Calculated properties

BInPSb in R3m by PBEsol (remark: without LO-TO splitting) => highest-frequency Γ mode without LO–TO splitting 681 cm^-1
ordered Zr0.5Ti0.5O2 in C2/m by PBEsol => calculated band gap 3.31 eV [expt.: Zr0.5Ti0.5O2 (alloy, Pbcn): band gap 3.65 eV (diffuse reflectance at room temperature)]
MnRu2Al intermetallic in I4/mmm, (001) in-plane biaxial strain of -2% by PBEsol => mean atomic volume 12.6 Å^3/atom
CdCaF4 in Cmmm by PBEsol (remark: doubtful) => lowest optical-branch frequency at the BZ center (negative for an imaginary mode) 30.38 cm^-1
K2CoNiF6 (potassium cobalt nickel fluoride) in P4/mmm by MACE-MPA-0 (machine-learned potential) => bulk modulus K 61 GPa
Mg2O4Si in P-3m1, (10-10) in-plane biaxial strain of -1.5% by PET-OMat-S+D3(BJ) (machine-learned potential) (remark: without LO-TO splitting) => highest-frequency Γ mode without LO–TO splitting 990 cm^-1 [expt.: unstrained Mg2O4Si (spinel, Fd-3m): highest zone-centre phonon 837 cm⁻¹ (powder, micro-Raman)]
MgAl2S4 in Pnma, +1.5% biaxial strain in the (010) plane by PET-OMat-S+D3(BJ) (machine-learned potential) => mean atomic volume 19.1 Å^3/atom [expt.: unstrained MgAl2S4 (Pnma): volume 19.10 Å³/atom (diffraction)]
C15 NbCo2 in Fd-3m, -2% biaxial strain in the (001) plane by PBE => mean density of states in a window of roughly ±0.2 eV centred on E_F 1.601 states/eV per atom, E(ε) − E(0) 12.59 meV per atom, avg. in-plane stress (+ = tension) -7.935 GPa
ordered Ta0.5Nb0.5Ru in P4/mmm, (001) in-plane biaxial strain of +1.5% by PBEsol+SOC => mean density of states in a window of roughly ±0.2 eV centred on E_F 0.919 states/eV per atom
S3Se3Sn2Ti in P3m1, (0001) in-plane biaxial strain of -2.4% by r2SCAN+D3(BJ) => length of lattice vector a 3.568 Å, length of lattice vector c 18.35 Å, volumetric mass density 5.075 g/cm^3, average nearest-neighbor distance 2.559 Å, shortest Ti–neighbor distance in the first coordination shell 2.554 Å, longest Ti bond length in the first coordination shell 2.555 Å
WS2 in P63/mmc, +3.6% biaxial strain in the (0001) plane, other dimensions held by optB88-vdW (remark: without LO-TO splitting) => highest-frequency Γ mode without LO–TO splitting 405 cm^-1 [expt.: WS2 (P63/mmc): highest zone-centre phonon 438 cm⁻¹ (at 300 K, by infrared reflectance, on a pressed pellet)]
Si2N2O in Cmc21, +1% uniaxial strain along [100] by PBE (remark: without LO-TO splitting) => highest-frequency Γ mode without LO–TO splitting 1026 cm^-1
ScAuGe (scandium gold germanide) in P42/mmc by PBEsol => mean atomic volume 20.7 Å^3/atom [expt.: ScAuGe (P63mc): volume 18.34 Å³/atom (diffraction)]
Al3BN6Sc2 in P3m1 by PBE => volumetric mass density 3.284 g/cm^3, average nearest-neighbor distance 1.860 Å, length of lattice vector a 3.178 Å, length of lattice vector c 15.36 Å, average nearest-neighbor distance at the 4-coordinate Sc site 2.036 Å
Ge2Sc2Se5 in P-3m1 by optB88-vdW => directional harmonic mean hole mass ⟨1/m_h*⟩⁻¹ 0.510 m0
BiGe2S5Sb, ultrathin sheet, +2.25% in-plane biaxial strain by PET-OMat-S (machine-learned potential) => E(ε) − E(0) 6.784 meV per atom, mean normal membrane stress (tension positive) 3.112 N/m
Cs3CuO (cesium copper oxide) in P63/mmc, -0.5% uniaxial strain parallel to [1-100] by PET-OMAD-S+D3(BJ) (machine-learned potential) => mean atomic volume 32.8 Å^3/atom
ordered Ta0.5Nb0.5MoAs2 in Pm by PET-OMat-S (machine-learned potential) => mean atomic volume 17.3 Å^3/atom
Ca2CuS3 (calcium copper sulfide) in P-6 by PBE => mean density of states in a window of roughly ±0.2 eV centred on E_F 0.668 states/eV per atom, degree of spin polarisation around E_F -38.23 %, largest single-site spin moment (m_max) 0.326 μ_B
Re3S6Se2Sn in Pm by PBE+D3(BJ) => mean atomic volume 19.1 Å^3/atom
SSeW, ultrathin sheet, -0.8% in-plane biaxial strain by PBE0@PBE => calculated direct gap E_g,dir 3.154 eV
wurtzite Si0.5Ge0.5 by r2SCAN => bulk modulus K 86 GPa
AlBNP in P-6m2 by PBE+D3(BJ) (remark: doubtful; without LO-TO splitting) => highest-frequency Γ mode without LO–TO splitting 1023 cm^-1
BaTe3 (barium telluride) in P-421m by PBEsol => length of lattice vector a 7.920 Å, length of lattice vector c 4.253 Å, volumetric mass density 6.476 g/cm^3, longest Te bond length in the first coordination shell 3.064 Å [expt.: a = 7.915, c = 4.43 Å]